DFT results

We ran r2SCAN+rVV10 on dolomite-type barium titanium borate and found that its bulk modulus K is 111 GPa. We ran DFT (r2SCAN) on FeSc4Se (Pnma) and found that its bulk modulus K is 58 GPa. We ran DFT (PBEsol) on Pd7Ni2Te (P-3) and found that its bulk modulus K is 187 GPa. We ran r2SCAN+U on NaFe3Pd2O9 (R-3c) and found that its bulk modulus K is 181 GPa. We ran r2SCAN+rVV10 on Mg4B3H4O6F (C2) and found that its bulk modulus K is 67 GPa. When Ca5Bi6NiO12Cl6 (Pm) is calculated with r2SCAN+rVV10, the bulk modulus K is 48 GPa. When CrSBr (chromium sulfide bromide) (Pmmn) is calculated with r2SCAN+rVV10, the bulk modulus K is 33 GPa. Measurements on it find a bulk modulus of 17.15 GPa (powder). We ran DFT (PBEsol) on V5Ba2As5 (I4/m) and found that its bulk modulus K is 69 GPa. When tetragonal Mo5Si3 (I4/mcm) is calculated with DFT (r2SCAN), the bulk modulus K is 256 GPa. In the lab, it shows a bulk modulus of 242 GPa (single crystal, average of single-crystal elastic constants). We ran DFT (r2SCAN) on Pt2Ni5 (C2/m) and found that its bulk modulus K is 225 GPa. We ran DFT (r2SCAN) on ZnPd2Ni (I4/mmm) and found that its bulk modulus K is 173 GPa. We ran r2SCAN+U on VY2O5 (C2/c) and found that its bulk modulus K is 96 GPa. We ran DFT (r2SCAN) on Al5KP4Te2 (I-4m2) and found that its bulk modulus K is 56 GPa. We ran DFT (r2SCAN) on Fe4YSi2 (Pnnm) and found that its bulk modulus K is 135 GPa. We ran DFT (r2SCAN) on wurtzite copper hydride and found that its bulk modulus K is 119 GPa. In experiments on it, the bulk modulus is 72.5 GPa (298 K, DAC XRD compression). When Mg2FeReO6 (R3) is calculated with r2SCAN+U, the bulk modulus K is 183 GPa.